Computed values

compound  space group  system  observed  theory  calculated smallest direct gap [eV]
GaAlS₂Se  Cm, no. 8  -  -  evGW@r2SCAN  3.888
MgZn₃S₃Te  P3m1, no. 156  -  -  GW (G0W0 from HSE06)  1.722
CaClI  C2/m, no. 12  at p = 0.5 GPa  -  PBE0  6.243
InGa2N3  P3m1  -1.2% biaxial strain in the (0001) plane  -  ωB97X  6.312
TiIrCdAl  F-43m  -  -  HSE06  1.427
potassium phosphide  P6₃/mmc, no. 194  -  -  TPSSh  0.805
zirconium molybdate  Pmn2₁, no. 31  (001) biaxial strain, ε_∥ = +1.6%, ε_⊥ = 0  -  B1WC  4.746
Ga₂Al₃N₅  R3m, no. 160  (0001)-plane biaxial strain: -3.6%  Ga2Al3N5 (alloy, P63mc): band gap = 5.0 eV (film, 10 K, band-edge photoluminescence peak)  HLE17  3.528
Sn₂Cl₃Br  Cmcm, no. 63  -  -  r2SCANh  3.636
BeCd₃O₄  I4̄2m, no. 121  same cell size and shape as BeZn₃O₄  -  HSE06  1.892
YScInN3  P3m1  -3% biaxial strain in the (0001) plane, other dimensions held  -  MN15-L  2.237
Cd₂Hg₂ZnS₅  R3m, no. 160  -  -  DD-RSH-CAM  1.454